{"compound": "In4Sb3P", "space_group": "P-43m", "method": "mBJ", "mh* (harmonic average over directions) [m₀]": 0.093}
{"compound": "cubic MgO6Pb2W", "space_group": "Fm-3m", "system": "on the lattice of Ba2MgWO6", "method": "r²SCAN", "remark": "doubtful", "mh* (harmonic average over directions) [m₀]": 0.816}
{"compound": "zinc-blende SiGe", "space_group": "F-43m", "system": "at 1.5 GPa", "method": "PBEsol", "mh* (harmonic average over directions) [m₀]": 0.151}
{"compound": "tetragonal rutile O2Sn", "system": "+0.75% biaxial strain in the (001) plane", "method": "PBEsol", "mh* (harmonic average over directions) [m₀]": 1.413, "Hill-averaged shear modulus GH [GPa]": 87.30, "Young's modulus (Voigt–Reuss–Hill average) [GPa]": 225.8, "c11 [GPa]": 219.0, "c12 [GPa]": 148.6, "experimental value": "unstrained O2Sn (P42/mnm): shear modulus 101.7 GPa, Young's modulus 262 GPa (single crystal, Voigt-Reuss-Hill average of ultrasonic elastic constants), C11 261.7 GPa (single crystal); unstrained O2Sn (cassiterite (rutile structure), P42/mnm): C12 177.2 GPa (298 K)"}
{"compound": "CaAl2Si2-type As2BaMg2", "method": "mBJ", "mh* (harmonic average over directions) [m₀]": 0.366}
{"compound": "rhombohedral GeTe", "system": "+2% biaxial strain in the (0001) plane, other dimensions held", "method": "PW91", "mh* (harmonic average over directions) [m₀]": 0.285, "strain-induced change in total energy [meV per atom]": 7.054, "average in-plane stress (tensile positive) [GPa]": 1.970, "experimental value": "GeTe (R3m): hole mass 0.3 m_e (2e+20 carriers per cm³, density-of-states)"}
{"compound": "hexagonal LiO", "space_group": "P63/mmc", "method": "GLLB-SC", "remark": "doubtful", "mh* (harmonic average over directions) [m₀]": 3.444}
{"compound": "MgZnO2", "space_group": "P4/mmm", "system": "+1.5% shear strain between [001] and [100]", "method": "AM05+U", "remark": "doubtful", "mh* (harmonic average over directions) [m₀]": 0.799}
{"compound": "rhombohedral AlBN2", "space_group": "R3m", "method": "GLLB-SC", "remark": "doubtful", "mh* (harmonic average over directions) [m₀]": 0.913}
{"compound": "zincblende CdS", "space_group": "F-43m", "method": "PBEsol", "mh* (harmonic average over directions) [m₀]": 0.270, "experimental value": "CdS (wurtzite, zincblende): hole mass 0.8 m_e (300 K)"}
{"compound": "antifluorite Rb2S", "method": "PBEsol", "remark": "doubtful", "mh* (harmonic average over directions) [m₀]": 2.494}
{"compound": "2H-S2Sn", "space_group": "P-3m1", "system": "+2% biaxial strain in the (0001) plane", "method": "r²SCAN+D3(BJ)", "mh* (harmonic average over directions) [m₀]": 0.542, "strain-induced change in total energy [meV per atom]": 8.883, "average in-plane stress (tensile positive) [GPa]": 3.047}